Computed values

| formula | symmetry | case | theory | remark | result | experimental value |
|---|---|---|---|---|---|---|
| Al2Sn4O11 | P-1 | - | rVV10 | without LO-TO splitting | highest-frequency Γ mode without LO–TO splitting 974 1/cm | - |
| ZrPtGe | F-43m | - | HSE06 | - | calculated band gap Eg 1.58 eV | - |
| InAl4N5 | Imm2 | - | PBEsol | - | mean atomic volume 11.3 A^3/atom | - |
| Mg5Se2Te3 | I-4m2 | ε_[001] = +1.6%, uniaxial | r2SCAN | without LO-TO splitting | highest-frequency Γ mode without LO–TO splitting 305 1/cm | - |
| Pd3PtAg2Ga2 | I4mm | - | SevenNet-l3i5 (machine-learned potential) | - | compression modulus 141 GPa | - |
| W2IrRu | Cmmm | - | BEEF-vdW | doubtful | average Fermi velocity 5.474 10⁵ m/s | - |
| LiHS | Ama2 | - | r2SCAN | - | static relative permittivity 4.9 | - |
| Ga3B2As4Sb | Cm | - | PBEsol | without LO-TO splitting | highest-frequency Γ mode without LO–TO splitting 592 1/cm | - |
| OsSi2 | Fm-3m | on the lattice of FeSi2 | LDA | - | electronic density of states near the Fermi level (within about 0.2 eV) 0.527 states/eV per atom; average Fermi velocity 7.515 10⁵ m/s | - |
| Na2CuAs | Cmcm | - | PBEsol | without LO-TO splitting | highest-frequency Γ mode without LO–TO splitting 298 1/cm | - |
| CaMgPH | R-3m | - | r2SCAN | - | lowest ω_opt(Γ) (< 0 if imaginary) 125.8 1/cm | - |
| ScAuO2 | R-3m | - | PBEsol | - | static refractive index n(0) averaged over directions 2.760 | - |
| cubic antiperovskite Ca3GeO | - | - | SOGGA | - | ΔEf -1.59 eV per atom | - |
| HfZrPd2 | Pmmm | fixed HfZrAu2 cell | HISS | - | electronic density of states near the Fermi level (within about 0.2 eV) 0.751 states/eV per atom; average Fermi velocity 5.450 10⁵ m/s | - |
| MgHg2Sn2Se5 | R3m | - | optB86b-vdW | - | calculated band gap Eg 0.00 eV | - |
| Pt3VSe2Te6 | P3m1 | - | rVV10 | - | electronic density of states near the Fermi level (within about 0.4 eV) 0.636 states/eV per atom; spin polarization P close to the Fermi level 12.40 %; largest on-site spin moment 1.449 μB | - |
| PbHg3S4 | I-42m | - | MACE-MPA-0 (machine-learned potential) | - | mean atomic volume 29.2 A^3/atom | - |
| Ba2AlTe4 | P21/m | - | HISS | - | mean atomic volume 37.0 A^3/atom | - |
| Mg2Ga | P-62m | - | rSCAN | doubtful: it includes the strain energy of another functional's geometry | ΔEf -0.16 eV per atom | Mg2Ga (P-62c): formation enthalpy -35.1 kJ/mol (referred to solid Mg and solid Ga) |
| MnZn2CoSe4 | P-42m | ε_[001] = +0.75%, uniaxial | HSE06 | - | mean atomic volume 24.4 A^3/atom | - |
| NbWMoS6 | Cm | - | r2SCAN+D3(BJ) | - | electronic density of states near the Fermi level (within about 0.4 eV) 0.292 states/eV per atom; maximum phonon frequency at Γ (simulation cell) 418.3 1/cm; formation energy referenced to the Cm phases of W2MoS6 and Nb2MoS6 3.324 meV per atom | - |
| Ag3InAl6 | P-3m1 | - | HSE06 | - | calculated band gap Eg 0.00 eV | - |
| VMn2Al | Fm-3m | - | AM05 | doubtful | electronic density of states near the Fermi level (within about 0.2 eV) 0.742 states/eV per atom; average Fermi velocity 2.177 10⁵ m/s; spin polarization P close to the Fermi level -88.82 %; largest on-site spin moment 1.293 μB | ordered moment 1.5 μB (for Mn, give or take 0.3, by neutron diffraction) |
| PbMg3TeSSe2 | Cm | - | GW (G₀W₀@r2SCAN) | - | calculated band gap Eg 2.95 eV | - |